DFT results

Li2PbGeS3Se (Cm, no. 8) (biaxially strained by +2% in the (010) plane) was studied in DFT (PBEsol), where its E_strain equals 3.647 meV atom⁻¹ and its mean in-plane stress σ_∥ (positive = tensile) equals 1.338 GPa. Within DFT-LDA, Hf2Ge (I4/mcm) is found to have a near-Fermi-level density of states (DOS, window half-width ≈ 0.2 eV) of 0.401 states/eV per atom. Within HSE06 hybrid DFT, magnesium gallium selenide (P-42m, no. 111) is found to have a theoretical VBM–CBM gap of 2.24 eV. Experiment gives MgGa2Se4 (defect chalcopyrite-like, tetragonal, I-4) a band gap of 2.96 eV (powder, 300 K, UV-Vis-NIR diffuse reflectance). Within DFT (PBEsol), Pt6InGe (I-42m) is found to have a formation energy from the elements of -0.34 eV/atom.